Crystal & Space group & System & lab value & Theory & Result \\
\hline
ZnFeCo4S8 & F-43m, no. 216 & - & - & GGA-PBE & magnetic moment per atom 0.28 μ_B/atom \\
MnCo2Pd5 & Pm & - & - & GGA-PBE & density of electronic states g(E) within roughly 0.2 eV on either side of the Fermi level 0.954 states/eV per atom; spin polarization near E_F -57.79 %; largest on-site spin moment 3.689 μB \\
Bi3AlO6 & R3, no. 146 & - & - & GGA-PBE & reciprocal of the direction-averaged inverse hole effective mass 1.586 mₑ \\
ordered Ta0.5Nb0.5W & F-43m, no. 216 & - & - & rev-vdW-DF2 & elastic constant C44 65.65 GPa; Poisson's ratio ν_H in the Hill approximation 0.357; polycrystalline longitudinal sound velocity 4.706 km/s; polycrystalline transverse sound velocity 2.219 km/s; Debye temperature from elastic wave velocities 290.8 K \\
Ba2SnTiO6 & P4/mmm, no. 123 & on the lattice of Pb2SnTiO6 & - & PBEsol0 & calculated band gap 4.08 eV \\
CuScSn2O6 & Amm2, no. 38 & - & - & r²SCAN & cell volume per atom 13.1 Å³/atom \\
Sn3ZnO4 & Pmm2, no. 25 & +2% biaxial strain in the (001) plane & - & PBE+D3 & energy relative to the unstrained structure 6.341 meV atom⁻¹; mean in-plane stress σ_∥ (positive = tensile) 2.732 GPa \\
Cs3CoBr5 & I4/mcm, no. 140 & no spin & Cs3CoBr5 (I4/mcm): volume 37.39 Å³/atom (diffraction) & GGA-PBEsol & cell volume per atom 36.7 Å³/atom \\